First-principles data

Formula & Space group & System & Method & Result & measured \\
\hline
Mg4TiGe3As8 & P-4 & - & r2SCAN & formation energy -0.41 eV atom⁻¹ & - \\
NiCo2 & Immm & - & r2SCAN & magnetic moment per atom 1.45 Bohr magnetons per atom & - \\
OsV15B16 & P-4m2 & - & r2SCAN & formation energy -0.86 eV atom⁻¹ & - \\
Sn6Cu2Ni4Zr5NaCs & P3m1 & - & r2SCAN+rVV10 & volume 22.5 Å³ per atom & - \\
Cu4Cs2Te9 & R3 & - & r2SCAN+rVV10 & shear modulus G 7 GPa; elastic modulus 18 GPa & - \\
V2O5 & P-3m1 & no spin & r2SCAN & volume 19.2 Å³ per atom & V2O5 (Pmmn): volume 12.91 Å³/atom (diffraction) \\
Pd2MgCa2 & Immm & - & r2SCAN & ρ 4.65 g/cm3; formation energy with respect to competing phases -13 meV atom⁻¹; cohesion energy 3.47 eV atom⁻¹; DOS at the Fermi level 0.41 per eV per atom & - \\
Ga4Co3Mg9O9 & P4/mmm & - & r2SCAN & B0 155 GPa & - \\
Ga2Te3 & I-4 & Si-for-Ga substitution & derived from HSE06, and from a hydrogen-like model (on r2SCAN+rVV10's band mass), and from the study of a defect (r2SCAN+rVV10, against HSE06's band edges) & formation energy ΔEf of the ionised Si impurity at EF = EC 0.01 eV & - \\
Ru11BrClO47 & P1 & - & optB86b-vdW & magnetic moment per atom 0.00 Bohr magnetons per atom & - \\
Au3Cu2K(11-20) surface & P6/mmm & - & r2SCAN+rVV10 & γ_surf 1.12 J m-2 & - \\
rhombohedral CrCl3 & - & - & r2SCAN+rVV10 & ρ 2.98 g/cm3; formation energy with respect to competing phases -301 meV atom⁻¹; cohesion energy 3.51 eV atom⁻¹ & CrCl3 (phase not stated): density 2.95 g/cm³ (X-ray), cohesive energy 3.19 eV per atom (heats of formation) \\